Simulation summary

1. monoclinic Ru-Pt compound Ru6Pt (C2/m), neutral interstitial hydrogen atom, supercell size: 35 atoms, chemical potential limit: Ru-rich: PET-MAD-S 1.6 (machine-learned potential) defect formation enthalpy ΔHf 0.39 eV
2. PdTe (R-3m): r2SCAN+rVV10 lattice constant a 4.003 angstrom, c 19.57 angstrom
3. ZrNbCGe (P-3m1), neutral Ge-on-Nb antisite, 32-atom cell, from the pure elements: PET-MAD-S 1.6 (machine-learned potential) defect formation enthalpy ΔHf 4.33 eV
4. monoclinic Co-Pt-Ni compound Co2PtNi8 (C2/m), (100) facet, 6.1 Å thick: HSE06 (remark: doubtful: the cells may be in different spin or electronic states, so their differences needn't come from the stated change) net spin moment 1.08 μ_B/atom
5. orthorhombic tantalum cobalt silicide TaCoSi (Pnma), neutral cobalt-on-tantalum antisite, 24-atom supercell: PBEsol DOS within ~0.4 eV of EF 0.622 states/eV per atom, degree of spin polarisation around EF -2.12 %, total magnetic moment per cell 1.512 Bohr magnetons, maximum site-projected spin moment 0.979 Bohr magnetons
6. InGaO2 (R-3m), (11-20) surface, 9.0 Å film: LDA (remark: doubtful: it includes the strain energy of another functional's geometry) surface energy 1.42 J/m²
7. monoclinic gallium aluminum nitride Ga2AlN3 (Cc), manganese-for-aluminum substitution, substituted fraction x = 1/6: RS-DDH (remark: doubtful) computed largest eigenvalue gap in the neighborhood of the Fermi level 1.803 eV; vs measured: Ga2AlN3 (alloy, P63mc): band gap 4.09 eV (film, photoluminescence peak)
8. SrLa2InN (P4/mmm), neutral La-on-Sr antisite, 30-atom cell: r2SCAN DOS within ~0.4 eV of EF 0.477 states/eV per atom
9. trigonal platinum palladium telluride Pt2PdTe6 (P-31m), (10-10) facet, 12.1 Å thick: r2SCAN average nearest-neighbor distance 2.633 angstrom, extent of the slab's atomic coordinates along the surface normal 10.31 angstrom, shortest interatomic distance 2.593 angstrom
10. orthorhombic Ru-Co-Rh-Al compound Ru3CoRh2Al6 (Cmmm): r2SCAN DOS within ~0.4 eV of EF 0.445 states/eV per atom, Voigt–Reuss–Hill shear modulus 124.6 GPa, isotropic Young's modulus in the Voigt–Reuss–Hill (VRH) scheme 312.7 GPa, ΔH_mix relative to RuCoAl2 (P4/mmm) and RuRhAl2 (P4/mmm) 7.117 meV/atom, Poisson's ratio νH in the Hill approximation 0.255, aggregate compressional wave velocity VP 6.970 km s⁻¹
11. SrNiF6 (R-3m), (11-20) surface, 7.1 Å film: HSE06 surface energy 0.17 J/m²
12. monoclinic niobium chromium telluride NbCrTe5 (P21/m): PET-OMat-S (machine-learned potential) bulk modulus B0 20 GPa
13. tetragonal Sr-Ag compound Sr4Ag (I4/m), (101) facet, 11.2 Å thick: r2SCAN computed energy gap 0.00 eV
14. Hf3O (P6322), (11-20) surface, 11.0 Å film: r2SCAN+D3(BJ) (remark: doubtful: it includes the strain energy of another functional's geometry) surface energy 2.89 J/m²
15. triclinic ordered InP0.75Sb0.25 (P1): PBEsol+D3(BJ) computed occupied-unoccupied gap 0.025 eV
16. monoclinic lutetium oxyorthosilicate (P21/c), lithium-for-silicon substitution, substituted fraction x = 1/4: HSE06 computed largest eigenvalue gap in the neighborhood of the Fermi level 3.224 eV, computed occupied-unoccupied gap 2.443 eV, total magnetic moment per cell 3 Bohr magnetons, maximum site-projected spin moment 0.756 Bohr magnetons; vs measured: undoped Lu2SiO5 (C2/c): optical gap 6.6 eV (8 K)
17. tetragonal Ni-Ga compound NiGa3 (P42/mnm): r2SCAN DOS within ~0.4 eV of EF 0.402 states/eV per atom
18. Y2PTe (R-3m), neutral Te vacancy, 28-atom cell, from the pure elements: r2SCAN defect formation enthalpy ΔHf 3.96 eV
19. Mg3WO6 (P21/c): HSE06 computed largest eigenvalue gap in the neighborhood of the Fermi level 4.654 eV, computed occupied-unoccupied gap 4.654 eV
20. monoclinic iridium nickel germanide Ir7NiGe4 (C2/m): PBEsol DOS within ~0.4 eV of EF 0.597 states/eV per atom
21. hexagonal Y5Ge3O (P63/mcm), chlorine-for-oxygen substitution, substituted fraction x = 1/4: SOGGA DOS within ~0.4 eV of EF 0.474 states/eV per atom
22. Zr2Ti3Ge4 (P21/c), (010) surface, 13.8 Å film: HSE06 (remark: doubtful: it includes the strain energy of another functional's geometry) surface energy 2.23 J/m²
23. monoclinic InGa5PAs5 (Cm): TPSS CBM effective mass 0.04 m_e
24. LaIr2PdAl4 (R-3m): PET-OMAD-S (machine-learned potential) formation energy -0.79 eV/atom